{"formula": "FeNi2Pt", "sg": "P4/mmm", "xc": "DFT-r2SCAN", "highest magnetic moment on any atom [μ_B]": 3.36, "saturation magnetisation μ_0M_s [T]": 1.27, "spin polarization ratio at the Fermi energy (absolute value) [%]": 55, "E(lowest non-FM order) − E(FM) [meV per magnetic atom]": 89}
{"formula": "CaMn4O5", "sg": "C2/m", "xc": "r2SCAN+U", "highest magnetic moment on any atom [μ_B]": 4.24, "saturation magnetisation μ_0M_s [T]": 0.00, "E(lowest non-FM order) − E(FM) [meV per magnetic atom]": -48.6}
{"formula": "La4COBr2", "sg": "P-3m1", "xc": "DFT-r2SCAN", "remark": "the magnetic order is undecided", "highest magnetic moment on any atom [μ_B]": 0.07, "saturation magnetisation μ_0M_s [T]": 0.03, "spin polarization ratio at the Fermi energy (absolute value) [%]": 32}
{"formula": "VMnCoGa", "sg": "F-43m", "experiment": "VMnCoGa (alloy, Fm-3m): saturation moment per atom = 0.0925 μB (5 K, magnetization)", "xc": "DFT-r2SCAN", "highest magnetic moment on any atom [μ_B]": 2.24, "saturation magnetisation μ_0M_s [T]": 0.00, "spin polarization ratio at the Fermi energy (absolute value) [%]": 95}
{"formula": "CrIr2V3O12", "sg": "Imm2", "xc": "r2SCAN+U", "highest magnetic moment on any atom [μ_B]": 2.40, "saturation magnetisation μ_0M_s [T]": 0.00, "E(lowest non-FM order) − E(FM) [meV per magnetic atom]": -2}
{"formula": "Mg15NiO16", "sg": "P4/mmm", "xc": "r2SCAN+U", "highest magnetic moment on any atom [μ_B]": 1.68, "saturation magnetisation μ_0M_s [T]": 0.00, "E(lowest non-FM order) − E(FM) [meV per magnetic atom]": -47}
{"formula": "FeCoB", "sg": "Fmmm", "xc": "DFT-r2SCAN", "highest magnetic moment on any atom [μ_B]": 2.40, "spin polarization ratio at the Fermi energy (absolute value) [%]": 59, "E(lowest non-FM order) − E(FM) [meV per magnetic atom]": 102}
{"formula": "YTiRuO6", "sg": "P312", "xc": "DFT-r2SCAN", "highest magnetic moment on any atom [μ_B]": 1.58, "saturation magnetisation μ_0M_s [T]": 0.00, "E(lowest non-FM order) − E(FM) [meV per magnetic atom]": -19}